Calculated properties

ordered In₀.₂₅Ga₀.₅Al₀.₂₅As₀.₅P₀.₅ (P2) by GFN1-xTB (tight binding) → atomic volume 23.2 A^3/atom
ordered PbZnS₁.₅Te₀.₅ (P3m1) by DFT-r2SCAN → atomic volume 28.4 A^3/atom
Cr₂MoRh₉ (P3̄m1) by optB88-vdW (remark: doubtful: it includes the strain energy of another functional's geometry) → E_form -0.15 eV/atom
BaRaTe₆ (P4̄) by WC → average electron effective mass 0.19 m_e
Heusler Co₂FeSi, +1.5% biaxial strain in the (001) plane by DFT-r2SCAN → magnetization M 1.50 μB/atom [experiment: unstrained Co2FeSi (L2_1 Heusler, Fm-3m): saturation moment per atom 1.492 μB (5 K, SQUID magnetometry)]
WS (tungsten monosulfide) (I4₁md) by r²SCAN+SOC → DOS within ~0.2 eV of E_F 0.651 states/eV per atom, Fermi-surface average of v_F 4.332 10⁵ m/s
MgGa2Se4 (Cmcm) by rVV10 → DOS within ~0.4 eV of E_F 0.340 states/eV per atom
LaAsO4 (I41/a), at 1.5 GPa by DFT-HSE06 → theoretical smallest valence-to-conduction band gap at the same k-point 6.339 eV